Computed values

r2SCAN meta-GGA run on B19 MoIr in Pmma finished: unit cell dimension a = 4.428 Å, unit-cell edge length b = 2.758 Å, lattice parameter c = 4.824 Å, density = 16.25 g cm⁻³, average nearest-neighbor distance = 2.713 Å, shortest Ir–neighbor distance in the first coordination shell = 2.713 Å [experimental value: a = 4.429, b = 2.752, c = 4.804 Å (diffraction, on the paper's own axes)]
PET-MAD-S 1.6 (machine-learned potential) run on CaMgSF2 in P4mm (remark: without LO-TO splitting) finished: highest-frequency Γ mode without LO–TO splitting = 476 cm⁻¹
PBE0+SOC run on ordered Cd0.6Zn0.4S0.8Se0.2 in R3m, uniaxial strain ∥ [11-20]: -1.5%, transverse dimensions constant finished: theoretical band-gap energy = 2.27 eV
TPSS run on Ti2AgAl3 in R-3m finished: density of electronic states g(E) within roughly 0.2 eV on either side of the Fermi level = 0.788 states/eV per atom, spin polarization ratio near the Fermi energy = -27.47 %, maximum local spin moment = 0.517 μ_B
r2SCAN meta-GGA run on Ta2Pt in I4/mmm finished: lowest ω_opt(Γ) (< 0 if imaginary) = 101.8 cm⁻¹
HSE06 hybrid DFT run on La2NiP2 in I4/mmm, biaxially strained by +1.5% in the (100) plane finished: cell volume per atom = 25.4 Å³/atom
r²SCAN+D3(BJ) run on HfH2S2 in C2/m finished: unit cell dimension a = 6.290 Å, unit-cell edge length b = 3.635 Å, density = 4.235 g cm⁻³, average nearest-neighbor distance = 1.822 Å, mean bond length at the S site for 4-fold coordination = 2.676 Å
HISS run on CaLa2Zn3 in P4/mmm finished: lowest ω_opt(Γ) (< 0 if imaginary) = 65.10 cm⁻¹
r2SCAN meta-GGA run on MoCo4 in I4/m finished: magnetization M = 1.12 Bohr magnetons per atom
DFT (PBEsol) run on FrAgHgS2 in I-4m2 finished: G_Hill = 9.19 GPa, Young's modulus (Voigt–Reuss–Hill average) = 25.11 GPa, single-crystal elastic constant C11 = 66.88 GPa, single-crystal elastic constant C12 = 15.73 GPa, single-crystal elastic constant C13 = 20.30 GPa
PBE0 run on SbSeBr (antimony selenobromide) in P3m1, same cell size and shape as SbSeCl finished: theoretical band-gap energy = 1.63 eV [experimental value: unstrained SbSeBr (SbSI type, Pnma): band gap 1.84 eV]
HSE06 hybrid DFT run on NiCuZnAl in P4mm finished: theoretical band-gap energy = 0.00 eV
PET-MAD-S 1.6 (machine-learned potential) run on BaScLiSSe2 in Cmcm, biaxially strained by +1% in the (100) plane finished: cell volume per atom = 23.9 Å³/atom
SevenNet-l3i5 (machine-learned potential) run on ScMnPt2 in I4/mmm finished: lowest ω_opt(Γ) (< 0 if imaginary) = 86.86 cm⁻¹
HSEsol run on ZrCuIn in F-43m finished: cell volume per atom = 19.3 Å³/atom
r2SCAN meta-GGA run on Mo2Zn in P-3m1 finished: ρλ perpendicular to the c-axis = 12.19 10⁻¹⁶ Ω m², c-axis resistivity–mean free path product = 17.37 10⁻¹⁶ Ω m²
r²SCAN+SOC run on LiZrSe2 in P-3m1, +0.75% axial strain in the [0001] direction finished: cell volume per atom = 20.3 Å³/atom
DFT (PBEsol) run on LuRh2PtB in P4/mmm (remark: without LO-TO splitting) finished: highest-frequency Γ mode without LO–TO splitting = 607 cm⁻¹
HSE06 hybrid DFT run on litharge (lead(II) oxide), +3% axial strain in the [001] direction finished: theoretical lowest direct bandgap = 3.148 eV [experimental value: unstrained PbO (P4/nmm): smallest direct gap 2.84 eV (300 K, optical absorption)]
HSE06 hybrid DFT run on ScCu4Ga in F-43m finished: G_Hill = 60.69 GPa, Young's modulus (Voigt–Reuss–Hill average) = 155.1 GPa, single-crystal elastic constant C11 = 180.7 GPa, single-crystal elastic constant C12 = 84.28 GPa, single-crystal elastic constant C44 = 70.78 GPa, Voigt-Reuss-Hill Poisson ratio ν_VRH = 0.278
DFT-LDA run on In4Al2NSbAs4 in Pm finished: cell volume per atom = 24.3 Å³/atom
DFT (PBEsol) run on Hg4Zn2S3Se3 in P3m1 finished: G_Hill = 17.59 GPa, Young's modulus (Voigt–Reuss–Hill average) = 47.93 GPa, single-crystal elastic constant C11 = 77.45 GPa, single-crystal elastic constant C12 = 46.42 GPa, single-crystal elastic constant C13 = 42.99 GPa, single-crystal elastic constant C33 = 107.7 GPa
DFT (PBEsol) run on CdMgZnSSe2 in Cc, +0.75% axial strain in the [010] direction finished: static relative permittivity = 9.1
MACE-MPA-0+D3(BJ) (machine-learned potential) run on RbCs2P in Fm-3m finished: formation energy per atom = -0.12 eV/atom